Calculated properties

When NaMgGaH6 [P-31c] is calculated with DFT (r2SCAN), the mean atomic volume is 11.0 Å3/atom.
We ran DFT (r2SCAN) on FeCo4Ge3 [Im-3m] and found that its mean atomic volume is 11.8 Å3/atom.
When La2ReO5 [I4/m] is calculated with DFT (r2SCAN), the mean atomic volume is 15.1 Å3/atom.
We ran r2SCAN+rVV10 on CsGdSnS4 [P2_1] and found that its mean atomic volume is 29.2 Å3/atom.
When V2MoCl6 [C2/c] is calculated with r2SCAN+U+rVV10, the mean atomic volume is 23.2 Å3/atom.
When LaGd2Fe [Pnma] is calculated with DFT (PBE), the mean atomic volume is 27.5 Å3/atom.
We ran r2SCAN+U on TlMnF6 [P-1] and found that its mean atomic volume is 13.9 Å3/atom.
We ran DFT (r2SCAN) on K2ZnSiTe4 [I-42m] and found that its mean atomic volume is 32.2 Å3/atom.
When YMg3 [Pm-3m] is calculated with DFT (r2SCAN), the mean atomic volume is 25.4 Å3/atom.
We ran DFT (r2SCAN) on Na2Pd2In [C2/c] and found that its mean atomic volume is 22.1 Å3/atom.
We ran DFT (r2SCAN) on ZrMnAl [P63/mmc] and found that its mean atomic volume is 17.9 Å3/atom.
We ran r2SCAN+rVV10 on GdHSe2 [Cmc2_1] and found that its mean atomic volume is 26.7 Å3/atom.
We ran r2SCANh on InGaTe2 [C2/m] and found that its mean atomic volume is 34.5 Å3/atom.
We ran DFT (r2SCAN) on SrThV2O8 [I-4m2] and found that its mean atomic volume is 14.8 Å3/atom.
When MnAlSb2O6 [P1] is calculated with r2SCAN+rVV10, the mean atomic volume is 14.3 Å3/atom.
We ran DFT (r2SCAN) on Dy2CO [R-3m] and found that its mean atomic volume is 15.2 Å3/atom.
We ran DFT (r2SCAN) on LiTlGe2O6 [P-31c] and found that its mean atomic volume is 10.3 Å3/atom.
When RbPO3 [R3m] is calculated with hybrid DFT (HSE06), the mean atomic volume is 20.7 Å3/atom. In the lab, RbPO3 (P21/c) shows a volume of 16.50 Å³/atom (diffraction).
We ran r2SCAN+rVV10 on MgZn2P2 [I-42d] and found that its mean atomic volume is 18.6 Å3/atom.
When NiIrPS3 [Pmn2_1] is calculated with r2SCAN+rVV10, the mean atomic volume is 15.5 Å3/atom.
We ran r2SCAN+U+rVV10 on orthorhombic LiMnO2 and found that its mean atomic volume is 9.1 Å3/atom. In the lab, LiMnO2 (Pmmn) shows a volume of 9.23 Å³/atom (diffraction).
When NaSnCl3 [R3m] is calculated with DFT (r2SCAN), the mean atomic volume is 33.2 Å3/atom.
When YOI [P4/nmm] is calculated with DFT (r2SCAN), the mean atomic volume is 24.6 Å3/atom.
When LiZn2ReN4 [Pmn21] is calculated with DFT (PBE), the mean atomic volume is 12.4 Å3/atom.
When Lu3Hf3TaO13 [R3] is calculated with r2SCANh, the mean atomic volume is 11.6 Å3/atom.
When Rb2TiSb2S6 [P-3] is calculated with r2SCAN+rVV10, the mean atomic volume is 27.0 Å3/atom.
When TlCdI3 [Cc] is calculated with DFT (r2SCAN), the mean atomic volume is 42.2 Å3/atom.
When Cs2MoRe2As3 [Amm2] is calculated with DFT (PBE), the mean atomic volume is 28.2 Å3/atom.
When UNb5B4 [P4/m] is calculated with DFT (PBE), the mean atomic volume is 13.2 Å3/atom.
When RbHoS2 [R-3m] is calculated with r2SCAN+rVV10, the mean atomic volume is 26.6 Å3/atom. When RbHoS2 (R-3m) is measured, the volume is 26.87 Å³/atom (293 K, diffraction).
When PtGeS [P213] is calculated with DFT (r2SCAN), the mean atomic volume is 17.1 Å3/atom.
We ran DFT (r2SCAN) on Ti2CN [R-3m] and found that its mean atomic volume is 9.8 Å3/atom.